Simulation summary

| crystal | space group | method | remark | calculated VBM–CBM gap [eV] | measured |
|---|---|---|---|---|---|
| Ti$_{3}$CuO | No. 63 | DFT-r2SCAN | - | 0.00 | - |
| BaZnAsF | No. 129 | DFT-HSE06 | - | 1.01 | - |
| Li₂MgFeSi₅O₁₃ | P1̄ | DFT-HSE06 | - | 3.97 | - |
| BaMg$_{4}$Ge$_{2}$ | No. 136 | DFT-r2SCAN | - | 0.00 | - |
| Na$_{2}$Zn$_{11}$Mo$_{12}$O$_{48}$ | No. 1 | r2SCAN+U | - | 3.76 | - |
| Al$_{4}$GeS$_{4}$ | No. 216 | DFT-HSE06 | - | 3.69 | - |
| NaY(PO$_{4}$)F | No. 12 | DD-RSH-CAM with spin-orbit coupling | - | 9.97 | - |
| Cd$_{2}$ZnSe$_{2}$S | No. 36 | DD-RSH-CAM with spin-orbit coupling | - | 2.50 | - |
| LaGaSe$_{2}$ | No. 11 | DFT-HSE06 | - | 0.43 | - |
| YSeBr | No. 59 | DFT-HSE06 | - | 3.30 | - |
| Sr$_{3}$Al$_{2}$O$_{6}$ | No. 139 | DD-r2SCANH with spin-orbit coupling | - | 5.09 | Sr3Al2O6 (Pa-3): band gap = 6.3 eV |
| K2ZrO3 | Pnma | DD-RSH-CAM with spin-orbit coupling | - | 7.28 | - |
| Bi$_{3}$SbS$_{6}$ | No. 11 | DD-r2SCANH with spin-orbit coupling | - | 1.25 | - |
| Mg$_{8}$Cd$_{4}$Zn$_{3}$BeS$_{16}$ | No. 119 | r2SCANh | - | 3.63 | - |
| Bi$_{3}$GaO$_{6}$ | No. 36 | r2SCANh | - | 3.73 | - |
| NaGdCoWO$_{6}$ | No. 4 | DFT-HSE06 | - | 3.57 | - |
| Ni2Pt5Si | Pbam | DFT-r2SCAN | - | 0.00 | - |
| Cu$_{5}$Au$_{4}$ | No. 139 | DFT-r2SCAN | - | 0.00 | - |
| PtIn$_{31}$Te$_{16}$Se$_{32}$ | No. 8 | DFT-HSE06 | - | 1.23 | - |
| Na$_{2}$BeSnS$_{4}$ | No. 82 | DD-r2SCANH with spin-orbit coupling | - | 4.27 | - |
| Ba$_{4}$Hf$_{3}$S$_{10}$ | No. 139 | G0W0 with spin-orbit coupling | - | 1.77 | - |
| KNa$_{2}$CuO$_{2}$ | No. 139 | DFT-r2SCAN | - | 2.08 | - |
| Ag2Ga2Te3S | C2 | DD-r2SCANH with spin-orbit coupling | - | 1.42 | - |
| KGdS2 | R-3m | DFT-HSE06 | - | 3.30 | KGdS2 (R-3m): band gap = 3.76 eV (doped, band edge in photoluminescence excitation) |
| ZrSnO$_{3}$ | No. 148 | DFT-HSE06 | - | 3.17 | - |
| Rb₃SmP₂S₈ | P2₁ | DFT-HSE06 | 4f levels left out | 3.14 | - |
| Ge2SiSe6 | C2/c | DD-r2SCANH with spin-orbit coupling | - | 2.43 | - |
| MnPt$_{2}$Se$_{6}$ | No. 162 | DFT-HSE06 | - | 0.00 | - |
| GeSi$_{3}$O$_{8}$ | No. 154 | DFT-HSE06 | - | 6.94 | - |
| Sn$_{15}$SiH$_{64}$ | No. 1 | rev-vdW-DF2 | - | 4.99 | - |
| TiS$_{3}$ | No. 11 | DD-r2SCANH | - | 1.09 | band gap = 1.3 eV |
| Sc$_{3}$O$_{3}$(AsO$_{4}$) | No. 160 | DFT-HSE06 | - | 6.32 | - |